At the PBE+D3(BJ) level, ordered W<sub>0.5</sub>Mo<sub>0.5</sub>Se<sub>1.75</sub>Te<sub>0.25</sub> (space group #156) (+2% (0001) biaxial strain) shows an ε<sub>⊥</sub> (normal to the (0001) plane) of -0.784 %.

According to GGA-PBEsol, LiMnAs (space group #129) (-0.5% (001) biaxial strain) has an average volume per atom of 16.7 Å^3/atom. Experimentally, unstrained LiMnAs (P4/nmm) has a volume of 18.72 Å³/atom (diffraction).

At the GGA-PBEsol level, ordered Hf<sub>0.5</sub>Ti<sub>0.5</sub>Si<sub>0.5</sub>Ge<sub>0.5</sub> (space group #25) (at 8 gigapascals) shows a near-Fermi-level density of states (DOS, window half-width ≈ 0.2 eV) of 0.511 states/eV per atom.

At the HSE level, nitrate of soda (NaNO<sub>3</sub>) (space group #155) ([1-100]–[0001] shear strain: +6.75%) shows a calculated bandgap of 4.87 eV.